Calculations on tetragonal MnFePt<sub>2</sub> [I-4m2] with RPBE yield a net magnetic moment of 0.13 μB/atom.
Calculations on Sr2ZnP2 [Ibam] with PET-OMat-S (machine-learned potential) yield a lowest optical phonon at the zone centre (negative if imaginary) of 76.17 cm⁻¹.
Calculations on RuNiSi2 [P4/mmm] (at 1.5 GPa) with DFT-PBE yield a lowest optical phonon at the zone centre (negative if imaginary) of 129.6 cm⁻¹.
With r2SCAN+rVV10, we obtain for trigonal Hf<sub>2</sub>ZrSe<sub>6</sub> [P-31m] (at 6 GPa) a volume of 22.5 Å³/atom.
With DFT-r2SCAN, we obtain for orthorhombic CsMnAsO<sub>4</sub> [Pnma] a largest spin moment on one atom of 4.490 μB.
With PET-MAD-S 1.6 (machine-learned potential), we obtain for tetragonal CaPbAl<sub>4</sub>S<sub>8</sub> [P422] (remark: without LO-TO splitting) a highest zone-center phonon frequency of 524 cm-1.
With PET-OMat-S (machine-learned potential), we obtain for tetragonal Ta<sub>3</sub>Nb<sub>4</sub>Ru<sub>7</sub> [P4mm] (remark: without LO-TO splitting) a highest zone-center phonon frequency of 213 cm-1.
Calculations on monoclinic Mo<sub>7</sub>CrN<sub>8</sub> [Cm] (-0.5% biaxial strain in the (001) plane) with DFT-PBE yield a density of states within about 0.4 eV of the Fermi level of 0.445 states/eV per atom, an energy relative to the unstrained cell of 0.819 meV/atom and a mean in-plane stress, positive in tension of -2.664 GPa.
With PBE+D3(BJ), we obtain for tetragonal Ti<sub>2</sub>CS<sub>2</sub> [I4/mmm] (-1% biaxial strain in the (001) plane) (remark: doubtful) a lattice constant c of 10.23 Å.
With DFT-PBE, we obtain for NiRh2Al5 [Pmm2] a density of states within about 0.2 eV of the Fermi level of 0.396 states/eV per atom.
Calculations on NbMnFe4 [P-6m2] (+3% biaxial strain in the (0001) plane) with DFT-PBE yield a volume of 13.3 Å³/atom.
Calculations on tetragonal PtMn [P4/mmm] (+1% uniaxial strain along [001]) with DFT-PBEsol (remark: doubtful: the run may have ended in a false, metastable or unconverged electronic or spin state) yield a mean transverse strain of -0.376 %.
Calculations on chalcopyrite CuGaTe<sub>2</sub> (-0.8% biaxial strain in the (001) plane) with PW91 yield a volume of 28.4 Å³/atom.
As measured, ZnGeAs2 (I-42d) has a volume of 22.40 Å³/atom (diffraction). Calculations on tetragonal ZnGeAs<sub>2</sub> [P-4m2] with DFT-PBE yield a volume of 23.8 Å³/atom.
Experiment gives NbFe6Ge6 (P6/mmm) a volume of 13.40 Å³/atom (diffraction). Calculations on hexagonal NbFe<sub>6</sub>Ge<sub>6</sub> [P6/mmm] with SevenNet-0 (machine-learned potential) yield a volume of 13.6 Å³/atom.
With DFT-PBE, we obtain for AlB2-type MgB<sub>2</sub> [P6/mmm] (+4.5% uniaxial strain along [1-100], other dimensions held) a density of states at the Fermi level of 0.238 states/eV per atom, a mean Fermi velocity of 8.430 10⁵ m/s, an energy relative to the unstrained cell of 23.74 meV/atom and a uniaxial stress, positive in tension of 17.25 GPa.